First-principles data

Task: estimate the SevenNet-0 (machine-learned potential) result for GaBP2 (space group P3m1).
Answer: G_VRH 41.91 GPa, E_VRH 111.0 GPa, elastic stiffness constant C11 148.0 GPa, elastic stiffness constant C12 75.15 GPa, elastic stiffness constant C13 72.35 GPa and elastic stiffness constant C33 225.7 GPa

Q: What does optB88-vdW give for ilmenite TiFeO₃ (space group No. 148)?
A: The net spin moment is 0.80 μ_B/atom.

Q: What does DFT (PBE) give for La4Bi2O3 (space group P-6m2)?
A: The crystal density is 7.250 g/cm3, the average nearest-neighbor distance is 2.625 angstrom, the lattice parameter along the a axis is 7.601 angstrom, the lattice constant c is 4.676 angstrom and the ⟨d_NN⟩ (Bi site, 6-fold coordination) is 3.207 angstrom.

Task: estimate the DFT (PBEsol) result for cubic perovskite strontium hafnium sulfide.
Answer: softest optical mode frequency at q = 0 (negative if unstable) -78.55 cm^-1 and extraordinary minus ordinary refractive index 0.000

Q: What does rigid-ion Morse (force field) give for Zr₂TiSiO₈ (space group No. 65)?
A: The volume per atom is 11.0 Å3/atom.

Task: estimate the r2SCAN meta-GGA result for GeTi₃Se₈ (space group No. 115) (under 1 GPa pressure).
Answer: D(E) averaged from about 0.4 eV below to about 0.4 eV above E_F 0.308 states/eV per atom

Measurements on TiP (P63/mmc) find a formation enthalpy of -282.8 kJ/mol (298 K, relative to red phosphorus).
Task: estimate the AM05 result for TiP (space group P-6m2) (remark: doubtful: it includes the strain energy of another functional's geometry).
Answer: enthalpy of formation -1.05 eV per atom

Task: estimate the optB88-vdW result for ReSSe (space group No. 160) (remark: without LO-TO splitting).
Answer: top zone-centre optical mode 351 cm^-1

Q: What does SevenNet-l3i5+D3(BJ) (machine-learned potential) give for InAlO₃ (space group No. 8)?
A: The bulk modulus B is 113 GPa.

Q: What does r2SCAN meta-GGA give for VCuI₂F (space group No. 10) (in the VCuBr₂F lattice)?
A: The average nearest-neighbor distance is 2.382 angstrom and the ⟨d_NN⟩ (I site, 4-fold coordination) is 2.674 angstrom.

In the lab, WSSe (P3m1) shows a highest zone-centre phonon of 422 cm⁻¹ (film, 1 layer, 10 K, Raman).
Q: What does PET-MAD-S 1.6+D3(BJ) (machine-learned potential) give for WSSe (space group P-3m1) (remark: without LO-TO splitting)?
A: The top zone-centre optical mode is 417 cm^-1.

Q: What does DFT (PBEsol) give for TiNbGeSi₃ (space group No. 5)?
A: The volume per atom is 14.5 Å3/atom.

Task: estimate the PBE+D3(BJ) result for AsTaF₈ (space group No. 65).
Answer: longest Ta–X distance (X = first-shell neighbor) 1.955 angstrom

Q: What does PET-OMat-S (machine-learned potential) give for LiMnRhO₄ (space group No. 74) (uniaxial strain ε = +2% along [100])?
A: The volume per atom is 10.8 Å3/atom.

Task: estimate the DFT (PBEsol) result for Sc₂AlP₃ (space group No. 187) (under 5 GPa pressure).
Answer: volume per atom 17.0 Å3/atom

Task: estimate the r2SCAN meta-GGA result for Cd2HgS2Se (space group P3m1) (-0.8% biaxial strain in the (0001) plane) (remark: without LO-TO splitting).
Answer: top zone-centre optical mode 286 cm^-1

Q: What does DFT (PBEsol) give for beta-brass (CuZn) (space group Pm-3m)?
A: The D(E) averaged from about 0.2 eV below to about 0.2 eV above E_F is 0.245 states/eV per atom and the mean Fermi velocity ⟨v_F⟩ is 13.53 10⁵ m/s.

Q: What does MACE-MPA-0 (machine-learned potential) give for SiO₂ (silicon dioxide) (space group No. 15) (-0.8% biaxial strain parallel to (010))?
A: The strain-induced change in total energy is 0.542 meV atom⁻¹ and the mean in-plane stress (negative in compression) is -0.691 GPa.

Q: What does SevenNet-l3i5 (machine-learned potential) give for Ba₃Ru₂SnO₉ (space group No. 65)?
A: The enthalpy of formation is -1.85 eV per atom.

Q: What does r2SCAN meta-GGA give for CoV2RuO6 (space group R3) (+2% biaxial strain in the (0001) plane) (remark: doubtful: the run may have ended in a false, metastable or unconverged electronic or spin state)?
A: The D(E) averaged from about 0.2 eV below to about 0.2 eV above E_F is 0.457 states/eV per atom, the spin polarization near the Fermi level is 100 %, the largest on-site spin moment is 1.601 μ_B, the strain-induced change in total energy is 12.07 meV atom⁻¹ and the mean in-plane stress (negative in compression) is 6.261 GPa.

Q: What does DFT (PBE) give for AuNi₂ (space group No. 139) (spin-paired calculation)?
A: The relative energy E_rel (FM-initialized state taken as zero) is 29.44 meV per Ni atom.

Task: estimate the SCAN result for β-sodium bisulphate (remark: doubtful).
Answer: hole effective mass (harmonic mean over directions) 8.232 m_0

Task: estimate the PET-MAD-S 1.6 (machine-learned potential) result for SrMgF4 (space group Pmn21).
Answer: softest optical mode frequency at q = 0 (negative if unstable) -145.1 cm^-1

Task: estimate the PET-OMat-S+D3(BJ) (machine-learned potential) result for Au₄InBi (space group No. 146) (-4.5% biaxial strain parallel to (0001)).
Answer: strain-induced change in total energy 36.63 meV atom⁻¹ and mean in-plane stress (negative in compression) -6.605 GPa